First-principles data

Within DFT-r2SCAN, KTlMg2F6 (space group P4/mmm) is found to have a theoretical bandgap of 5.19 eV.
La3N2Br3 (space group Cmcm) was studied in DFT-HSE06, where its theoretical bandgap equals 2.13 eV.
Within DFT-HSE06, C9H16O3 (space group No. 4) is found to have a theoretical bandgap of 6.47 eV.
Within DFT-HSE06, CaMn3O6 (space group No. 36) is found to have a theoretical bandgap of 0.00 eV.
DyI2Cl (space group No. 12) was studied in DFT-HSE06 (remark: 4f levels left out), where its theoretical bandgap equals 3.79 eV.
Within r2SCAN+rVV10, NdScSb (space group I4/mmm) (remark: 4f levels left out) is found to have a theoretical bandgap of 0.00 eV.
C11H11NO6 (space group P-1) was studied in DFT-HSE06, where its theoretical bandgap equals 4.13 eV.
BaAgZrF7 (space group No. 62) was studied in DFT-HSE06, where its theoretical bandgap equals 5.60 eV.
VFe2Rh (space group No. 123) was studied in DFT-r2SCAN, where its theoretical bandgap equals 0.00 eV.
Within DFT-HSE06, MgZnS2 (space group No. 156) is found to have a theoretical bandgap of 3.67 eV.
η-Ti3N2 was studied in DFT-HSE06, where its theoretical bandgap equals 0.00 eV.
Within DFT-r2SCAN, Hf2ZrMn9 (space group No. 166) is found to have a theoretical bandgap of 0.00 eV.
C12H12CuN12 (space group No. 15) was studied in DFT-HSE06, where its theoretical bandgap equals 2.71 eV.
Ca6NbO8 (space group Fm-3m) was studied in DFT-HSE06, where its theoretical bandgap equals 1.30 eV.
MnSiF6·6H2O (space group No. 147) was studied in DFT-HSE06, where its theoretical bandgap equals 5.26 eV.
Within DFT-HSE06, orthorhombic sodium metatantalate (space group No. 62) is found to have a theoretical bandgap of 4.21 eV. Experimentally, it has a band gap of 4.0 eV (perovskite, powder, diffuse reflectance).